First-principles data

Q: What does HSE06 give for FeMn₄Pd₄Pt (space group P4mm) (with the lattice vectors of Mn₄FePtNi₄)?
A: The magnetic moment is 2.17 μ_B/atom.

Q: What does HSE06 give for Ba₂HO₃V (space group Immm)?
A: The magnetic moment is 0.00 μ_B/atom.

Task: estimate the PBEsol result for MnPt₇ (space group Cmmm) (ε_biax = -0.75% in the (001) plane).
Answer: magnetic moment 0.53 μ_B/atom

Q: What does PBEsol give for Ba₂Fe₃O₅ (space group Immm)?
A: The magnetic moment is 1.07 μ_B/atom.

Q: What does LAK give for PtCo3Ge2 (space group P-6m2)?
A: The magnetic moment is 0.68 μ_B/atom.

Q: What does PBEsol give for MnNi7 (space group Fm-3m) (at 16 GPa)?
A: The magnetic moment is 0.93 μ_B/atom.

When FePt (P4/mmm) is measured, the net moment is 1.7 μB/atom.
Q: What does HSE03 give for L10 FePt (space group P4/mmm)?
A: The magnetic moment is 1.80 μ_B/atom.

Task: estimate the PBEsol+SOC result for Co₄PtSi₅ (space group P4/m).
Answer: magnetic moment 0.12 μ_B/atom

Q: What does r2SCAN give for FeNiPtTi (space group P4mm) (with the lattice vectors of MnFePtNi)?
A: The magnetic moment is 0.69 μ_B/atom.

Q: What does r2SCAN give for Al₂FeV (space group Cccm)?
A: The magnetic moment is 0.64 μ_B/atom.

Task: estimate the r2SCAN result for AuMnSe₄ (space group P2/m) (uud spin arrangement).
Answer: magnetic moment 0.21 μ_B/atom

Task: estimate the HSE06 result for manganese(II) carbonate (space group P2/c) (uud spin arrangement).
Answer: magnetic moment 0.33 μ_B/atom

Task: estimate the LDA (VWN) result for Fe₄Ga₅Ni (space group P4/mmm).
Answer: magnetic moment 0.20 μ_B/atom

Q: What does AM05 give for barium manganese arsenide (space group I4/mmm)?
A: The magnetic moment is 0.00 μ_B/atom.

Q: What does TASK give for Co₅Pd₃ (space group Pmm2)?
A: The magnetic moment is 1.36 μ_B/atom.

Q: What does r2SCAN give for Ge₂Mn (space group C2/m)?
A: The magnetic moment is 0.26 μ_B/atom.

Q: What does HSE12 give for W2Co3Cu (space group R-3m)?
A: The magnetic moment is 1.16 μ_B/atom.

Task: estimate the rSCAN result for Mn2SbBi (space group R-3m).
Answer: magnetic moment 2.03 μ_B/atom

Q: What does OFR2 give for Au₇V (space group I4/mmm) (with the lattice vectors of VPd₇)?
A: The magnetic moment is 0.28 μ_B/atom.

Task: estimate the r2SCAN result for Co3AgAl3 (space group I4mm) (on the lattice of Co3AgCu3).
Answer: magnetic moment 0.54 μ_B/atom

Task: estimate the PBEsol result for CoLa₄Ni₃O₁₀ (space group P1̄).
Answer: magnetic moment 0.21 μ_B/atom

Task: estimate the r2SCAN result for Al₃Fe₅ (space group Im3̄m) (ε_biax = +2% in the (001) plane).
Answer: magnetic moment 1.45 μ_B/atom

Q: What does BEEF-vdW give for TiReS3Se (space group R3m)?
A: The magnetic moment is 0.05 μ_B/atom.

Task: estimate the BLYP result for Cs₂H₆MnNa (space group P3̄m1) (120° spiral spin structure).
Answer: magnetic moment 0.00 μ_B/atom

Task: estimate the MVS result for Cu₇Fe (space group Fm3̄m) (remark: not the ground state).
Answer: magnetic moment 0.40 μ_B/atom

Q: What does GAM give for Co₄CuPt₅ (space group P4/mmm) (ε_biax = +1% in the (001) plane)?
A: The magnetic moment is 1.02 μ_B/atom.

Q: What does TASK give for NbMnGaC (space group P-6m2)?
A: The magnetic moment is 0.70 μ_B/atom.

Task: estimate the r2SCAN result for TaMnRh2 (space group P4/mmm).
Answer: magnetic moment 1.14 μ_B/atom

Q: What does r2SCAN give for Co₃PRh (space group Pm3̄m)?
A: The magnetic moment is 1.17 μ_B/atom.

Task: estimate the PBEsol result for Mg₃MnO₄ (space group Cmmm).
Answer: magnetic moment 0.00 μ_B/atom

Q: What does HSE06 give for Co₄GePt₄ (space group I4/mmm)?
A: The magnetic moment is 1.00 μ_B/atom.

Q: What does PBEsol give for Cu₂Mn₂O₆Te (space group C2/m) (remark: not the ground state)?
A: The magnetic moment is 0.73 μ_B/atom.